Calculated properties

Task: estimate the r²SCAN result for AuNiBa₆ [P3̄1c] (at the lattice parameters of Ba₆NiCu).
Answer: C33 28.79 GPa, C44 6.64 GPa, Poisson's ratio ν_H in the Hill approximation 0.266, longitudinal wave velocity of the polycrystalline aggregate 2.271 km/s, transverse acoustic velocity v_T in polycrystalline form 1.282 km/s and Debye temperature from elastic wave velocities 115.1 K

Q: What does HSE06 give for ScRh2NiB [P4/mmm] (remark: doubtful: it includes the strain energy of another functional's geometry)?
A: The ΔH_f is -0.90 eV/atom.

Task: estimate the r²SCAN-L result for AuCaSb [P6₃mc] (biaxially strained by +2.4% in the (101̄0) plane).
Answer: E(ε) − E(0) 5.667 meV per atom and average in-plane stress (tensile positive) 1.631 GPa

Q: What does PBEsol give for WCaS₄ [P2/c]?
A: The ΔH_f is -0.92 eV/atom.

Task: estimate the GFN1-xTB (tight binding) result for GaNb₄S₈ [F4̄3m] (under 4 GPa).
Answer: calculated electronic band gap 0.00 eV
As measured, GaNb4S8 (cubic lacunar spinel, F-43m) at ambient pressure has a band gap of 0.13 eV (single crystal, 300 K, infrared reflectivity).

Task: estimate the r²SCAN result for HfZr2Ni4Ge4 [Immm] (-1% uniaxial strain along [100]).
Answer: length of lattice vector a 3.874 Å, cell parameter along the b axis 6.502 Å, c 12.95 Å, crystal density 9.026 g/cm^3, nearest-neighbor distance averaged over all atoms 2.491 Å and shortest bond length from Hf to its first coordination sphere 2.743 Å

Q: What does PBEsol+DMFT give for RuTl₂Cl₂Br₄ [C2/m] (biaxially strained by -0.75% in the (010) plane)?
A: The calculated electronic band gap is 0.00 eV.

Q: What does r²SCAN give for Pd₄Os₃ [C2/m]?
A: The K_0 is 262 GPa.